Task: estimate the PET-OMat-S (machine-learned potential) result for nitratine (sodium nitrate) (P = 6 GPa).
Answer: volume 11.2 Å³/atom
Measurements on NaNO3 (R-3c) at ambient pressure find a volume of 12.28 Å³/atom (diffraction).

Q: What does PW91+U give for Ta2Hg2O7 pyrochlore?
A: The volume is 13.6 Å³/atom.

Task: estimate the PBEsol result for TaK2SbO6 [P4/mmm].
Answer: volume 12.6 Å³/atom

Q: What does PBEsol give for NbTaSrBa3Se9 [P3m1]?
A: The volume is 30.5 Å³/atom.